Calculated properties

crystal; symmetry; method; E_f [eV/atom]; experiment
HoB2; P6/mmm; BEEF-vdW, with its ensemble's spread; -0.6; -
cerussite (PbCO3); -; SCAN; -1.5; formation enthalpy = -700 kJ/mol (cerussite, 298 K)
Cs2Ba3P4O14; P212121; revTPSS; -2.7; -
beta-SeCl4; -; r2SCAN0; -0.4; formation enthalpy = -188.3 kJ/mol (298 K)
corundum-type Ta2Mg4O9; P-3c1; rev-vdW-DF2; -3.0; -
monoclinic MnBiO3; C2/c; r2SCAN+D4; -1.7; -
InAgCs2Cl6 double perovskite; -; vdW-DF-cx; -1.6; -
In4Te3; Pnnm; HSE06, corrected for spin-orbit coupling; -0.4; formation enthalpy = -235.5 kJ/mol (powder, 298.15 K, bomb calorimetry of the reaction with Te to InTe)
alpha-B6O; -; BEEF-vdW; -0.7; -
B2 ZrCo; Pm-3m; r2SCAN+D3; -0.3; formation enthalpy = -71.6 kJ/mol, or -0.371 eV/atom (298 K, direct synthesis calorimetry)
Ca12Al14O33; I-4; revPBE+D3; -3.0; Ca12Al14O33 (I-43d): formation enthalpy = -19414 kJ/mol (298 K)
Heusler SnCuRh2; -; HSE06+D3; -0.6; -